When rock-salt neodymium nitride is calculated with DFT-r2SCAN, the volume is 17.1 Å³/atom. Measurements on it find a volume of 16.58 Å³/atom (diffraction).